Computed values

compound	space group	method	remark	result	experiment
monoclinic K₃SbS₂F₄	C2, No. 5	r2SCAN	-	net magnetization 0.00 μB/atom	-
Mg4Nb2O9	P-3c1	r²SCANh	-	E_f -3.02 eV per atom	formation enthalpy = -4424 kJ/mol (powder, DSC heat of reaction of MgO with Nb2O5)
cubic Li₆PdI₈	Fm3̄m, No. 225	r²SCAN+rVV10	-	density 4.66 g/cm3; energy relative to the most stable decomposition products 29 meV atom⁻¹; atomization energy per atom 2.84 eV per atom	-
KAgFe2Te4	P2	r²SCAN+rVV10	-	calculated energy gap 0.45 eV	-
tetragonal MoFe₆Al	P4/mmm, No. 123	r2SCAN	-	maximum local magnetic moment 2.74 Bohr magnetons; Js 1.63 T; unsigned degree of spin polarisation at EF 4 %; energetic preference for ferromagnetism over the lowest-lying alternative ordering 85 meV per magnetic atom	-
monoclinic Sr₂As₂O₂Se₃	C2/c, No. 15	r2SCAN	-	density 4.62 g/cm3; energy relative to the most stable decomposition products 7 meV atom⁻¹; atomization energy per atom 4.12 eV per atom	-
UZr2TaC4	R3m	r2SCAN	-	E_f -0.77 eV per atom	-
Sr3CoPdO5	C2221	r²SCAN+U	-	E_f -2.16 eV per atom	-
Ag5(HF2)2F8	C2/m	r2SCAN	-	mean atomic volume 12.9 Å3/atom	-
tetragonal Ba₃VO₅	P4/mmm, No. 123	r²SCAN+U	-	mean atomic volume 16.6 Å3/atom	-
K5Mo3Re8O31	Amm2	r2SCAN	the magnetic order is undecided	maximum local magnetic moment 0.27 Bohr magnetons; Js 0.03 T; unsigned degree of spin polarisation at EF 6 %	-
hexagonal RbSnAs	P6₃mc, No. 186	r²SCAN+rVV10	-	net magnetization 0.00 μB/atom	-
MnPdCuIn	F-43m	r2SCAN	-	E_f -0.30 eV per atom	-
hexagonal potassium hexafluorochromate(IV)	-	r²SCAN+rVV10	-	mean atomic volume 13.9 Å3/atom	-
monoclinic Tb₂BeS₄	Pm, No. 6	r²SCAN+rVV10	4f moments left out	net magnetization 0.00 μB/atom	-
rhombohedral NiMnS₂	R3̄m, No. 166	HSE06	-	calculated energy gap 1.58 eV	-